1. tetragonal LaYAl2O6 (space group I-42m), -0.8% uniaxial strain along [100]: HSE06@PBE calculated bandgap energy 5.41 eV
2. hexagonal Cr3Co3Ir2 (space group P-6m2): GGA-PBE electronic DOS in a window of about ±0.2 eV centered on the Fermi energy 1.019 states/eV per atom
3. monoclinic Mg2SnGeN4 (space group Pc), -0.75% biaxial strain in the (100) plane: PET-MAD-S 1.6+D3(BJ) (machine-learned potential) elastic strain energy 1.473 meV atom⁻¹, mean in-plane stress σ_∥ (positive = tensile) -2.418 GPa
4. CoPd3Ni2Si3 (space group I-4m2): TPSS (remark: doubtful: it includes the strain energy of another functional's geometry) formation energy from the elements -0.08 eV/atom
5. GeSe, 2D form, -3% biaxial strain in its plane: LDA electron affinity (EA) 3.54 eV
6. trigonal NbMoN2 (space group P-3m1), -2.4% biaxial strain in the (10-10) plane: PET-MAD-S 1.6 (machine-learned potential) mean atomic volume 10.1 Å³/atom
7. monoclinic TiRu2IrO8 (space group P2/m), +1.6% uniaxial strain along [100]: GGA-PBE lattice parameter a 4.631 angstrom, b-axis length 3.106 angstrom, lattice constant c 9.025 angstrom, calculated density 7.294 g/cm^3, mean NN distance 1.980 angstrom, shortest bond length from Ru to its first coordination sphere 1.965 angstrom
8. trigonal Ti2HfCN2 (space group P-3m1), on the lattice of Ti2VCN2: PW91 electronic DOS in a window of about ±0.2 eV centered on the Fermi energy 0.307 states/eV per atom
9. monoclinic SiCO4 (space group P2_1), +2.4% biaxial strain in the (010) plane, other dimensions held: PBE0@PBE calculated minimum direct band gap 9.225 eV
10. orthorhombic Li2NiSiO4 (space group Fmm2): MS2 total magnetic moment per atom 0.00 μB per atom
11. antifluorite Mg2Sn (space group Fm-3m): LDA lowest zone-centre optic mode frequency (negative when imaginary) 196.1 cm-1
12. Co3ZnF8 (space group P2/m), +1.5% uniaxial strain along [010]: GGA-PBE total magnetic moment per atom 0.75 μB per atom
13. orthorhombic SrMn2Ta2O9 (space group Cmc2_1): PBE+U lattice parameter a 24.16 angstrom, b-axis length 5.597 angstrom, lattice constant c 5.512 angstrom
14. monoclinic Cs2NaMnF6 (space group C2/m): r²SCAN total magnetic moment per atom 0.40 μB per atom
15. rhombohedral HfZr2Ti2N5 (space group R-3m), +1% uniaxial strain along [0001]: GGA-PBEsol mean atomic volume 10.8 Å³/atom
16. orthorhombic IrNiGe2 (space group Pmc2_1): PET-OMat-S (machine-learned potential) (remark: without LO-TO splitting) top zone-centre optical mode 259 cm-1
17. MgSe2O5 (space group C2/c), +2.4% uniaxial strain along [001]: PET-OMat-S+D3(BJ) (machine-learned potential) mean atomic volume 13.6 Å³/atom
18. 2H-InCuO2 (space group P6_3/mmc), at 3 GPa: HSE06 calculated bandgap energy 1.66 eV
19. monoclinic Mg10SSe8Te (space group Cm): PET-MAD-S 1.6 (machine-learned potential) formation energy from the elements -1.44 eV/atom
20. tetragonal TbCoGa5 (space group P4/mmm), +3.6% biaxial strain in the (100) plane, other dimensions held: GGA-PBE electronic DOS in a window of about ±0.2 eV centered on the Fermi energy 0.986 states/eV per atom, spin polarization near the Fermi level -67.09 %, highest spin moment of any atom 5.717 μ_B, elastic strain energy 26.16 meV atom⁻¹, mean in-plane stress σ_∥ (positive = tensile) 6.054 GPa
21. cubic Ni3Al (space group Fm-3m), on the lattice of Ni3Sn: GGA-PBE lowest zone-centre optic mode frequency (negative when imaginary) 113.1 cm-1
22. HfNbCN (space group P4/mmm), +0.5% biaxial strain in the (001) plane: SevenNet-0 (machine-learned potential) mean atomic volume 11.7 Å³/atom
23. rhombohedral Ga4NAs3 (space group R3m): MACE-MPA-0 (machine-learned potential) mean atomic volume 20.7 Å³/atom
24. monoclinic ordered GeS0.5Se0.5 (space group Cc): PW91 calculated bandgap energy 0.90 eV; vs measured: GeS0.5Se0.5 (alloy, Pnma): band gap 1.38 eV (polarised absorption and photoreflectance)
25. orthorhombic IrRu3 (space group Cmmm), at 4 GPa: vdW-DF-cx calculated bandgap energy 0.00 eV
26. B2 CoFe, +1% biaxial strain in the (001) plane: SevenNet-l3i5 (machine-learned potential) elastic strain energy 0.213 meV atom⁻¹, mean in-plane stress σ_∥ (positive = tensile) 0.370 GPa
27. monoclinic NbTi3O8 (space group C2/m), +1.2% biaxial strain in the (100) plane: GFN1-xTB (tight binding) mean atomic volume 9.6 Å³/atom
28. AgTlSe2 (space group P3m1): MACE-MPA-0 (machine-learned potential) (remark: without LO-TO splitting) top zone-centre optical mode 154 cm-1
29. tetragonal TiCoNiAl (space group P4mm): r²SCAN (remark: doubtful: it includes the strain energy of another functional's geometry) formation energy from the elements -0.54 eV/atom
30. EuTb2Cr2O7 (space group C2/m): PBE+U formation energy from the elements -3.18 eV/atom
31. InZnSiN3 (space group Cc), +1.2% biaxial strain in the (001) plane: HSE06@PBE calculated bandgap energy 2.77 eV
32. rhombohedral LaBi2FeO6 (space group R3), at 10 GPa: r²SCAN (remark: doubtful) reciprocal of the direction-averaged inverse hole effective mass 2.026 m_0